Computed values

Crystal & Symmetry & Case & Theory & Remark & Result & expt. \\
\hline
CuBC4N4 & P-43m & - & evGW0@r²SCAN & - & calculated widest gap near the Fermi level 5.608 eV; calculated gap between filled and empty levels 5.608 eV & - \\
BiK2Rb & No. 225 & neutral Rb antisite on the K site, 32 atoms/cell & evGW0@r²SCAN & - & calculated widest gap near the Fermi level 0.909 eV; calculated gap between filled and empty levels 0.909 eV & - \\
Cs$_{2}$Zn$_{3}$S$_{4}$ & No. 72 & neutral v$_{\mathrm{Zn}}$ (site 1 of 2), supercell size: 36 atoms & HSE06 & - & calculated widest gap near the Fermi level 3.206 eV; calculated gap between filled and empty levels 0.458 eV; net spin moment of the cell 2 μB; largest spin moment on one atom 0.324 μB & - \\
Sc2Zn2O5 & P-3m1 & - & r2SCAN & - & calculated widest gap near the Fermi level 3.228 eV; calculated gap between filled and empty levels 3.228 eV & - \\
hafnium trisulfide (HfS$_{3}$) & No. 11 & Bi$_{\mathrm{Hf}}$, 1 in every 8 substituted & LAK & - & calculated widest gap near the Fermi level 1.334 eV & undoped HfS3 (ZrSe3 type, P21/m): optical gap 2.8 eV (optical absorption) \\
Mg3Cd2ZnTe6 & P-4m2 & - & HSE06 & - & calculated widest gap near the Fermi level 2.335 eV; calculated gap between filled and empty levels 2.335 eV & - \\
Y2MnSnO6 & R3 & neutral H interstitial, 40-atom cell & DD-r²SCANH & - & calculated widest gap near the Fermi level 1.903 eV; calculated gap between filled and empty levels 1.903 eV; net spin moment of the cell 19 μB; largest spin moment on one atom 4.580 μB & - \\
cubic barium zirconate & - & Zn$_{\mathrm{Zr}}$, 1 in every 8 substituted & LAK & doubtful: the moment doesn't fit the electron count, so bands are partly filled on this k-mesh & calculated widest gap near the Fermi level 3.480 eV; calculated gap between filled and empty levels 0.000 eV & undoped BaZrO3 (perovskite, Pm-3m): band gap 5.0 eV (powder, optical spectroscopy) \\
beta-cobalt sulfate & - & P$_{\mathrm{O}}$ (3-fold site), 1 in every 32 substituted & HSE06 & not the ground state & calculated widest gap near the Fermi level 2.754 eV; calculated gap between filled and empty levels 2.754 eV; net spin moment of the cell 21 μB; largest spin moment on one atom 2.701 μB & - \\
NaBa$_{4}$CuC$_{2}$O$_{10}$ & No. 121 & neutral v$_{\mathrm{O}}$ (site 1 of 3), supercell size: 36 atoms & PBEsol & doubtful & calculated widest gap near the Fermi level 1.463 eV & - \\
Al3NP2 & P63mc & neutral Al vacancy (next to 1 N), 48-atom cell & PBE0 & - & calculated widest gap near the Fermi level 0.368 eV; calculated gap between filled and empty levels 0.000 eV & - \\
BaH$_{2}$Cu$_{3}$V$_{2}$O$_{10}$ & No. 12 & S$_{\mathrm{O}}$ (site 1 of 4), 1 in every 20 substituted & HSE06 & not the ground state; doubtful & calculated widest gap near the Fermi level 2.225 eV; calculated gap between filled and empty levels 2.225 eV; net spin moment of the cell 2 μB; largest spin moment on one atom 0.735 μB & - \\
In2B5N7 & Cm & - & PBEsol & - & calculated widest gap near the Fermi level 0.741 eV; calculated gap between filled and empty levels 0.741 eV & - \\
sodium aurate (NaAuO$_{2}$) & No. 63 & Ni$_{\mathrm{Au}}$, 1 in every 8 substituted & DD-RSH-CAM & doubtful & calculated widest gap near the Fermi level 3.796 eV & - \\
thortveitite (scandium disilicate) & - & Gd$_{\mathrm{Sc}}$, 1 in every 8 substituted & HSE06 & - & calculated widest gap near the Fermi level 6.510 eV; calculated gap between filled and empty levels 6.510 eV; net spin moment of the cell 7 μB; largest spin moment on one atom 6.843 μB & - \\
Ga$_{6}$AlAs$_{4}$Sb$_{3}$ & No. 1 & neutral v$_{\mathrm{Ga}}$ (site 6 of 6), supercell size: 28 atoms & HSE06 & - & calculated widest gap near the Fermi level 0.514 eV; calculated gap between filled and empty levels 0.000 eV & - \\